Experimentally, Bi2Se3 (R-3m) has a volume of 28.38 Å³/atom (diffraction). r²SCAN+D3(BJ) gives rhombohedral Bi₂Se₃ (R3̄m, no. 166) a V/N of 29.0 Å3/atom.
PBE gives WGeSi(001) surface (Cmcm, no. 63) (4.6 Å thick layer) a nearest-neighbor distance averaged over all atoms of 2.552 angstrom, a film thickness measured between the outermost atomic centers of 3.577 angstrom and a smallest interatomic separation of 2.481 angstrom.
PET-OMat-S (machine-learned potential) gives PtNiGeSi (P21/m) a lowest zone-centre optic mode frequency (negative when imaginary) of 77.34 1/cm.
PBE predicts that MgBe3O4 (Cm) has a V/N of 8.3 Å3/atom.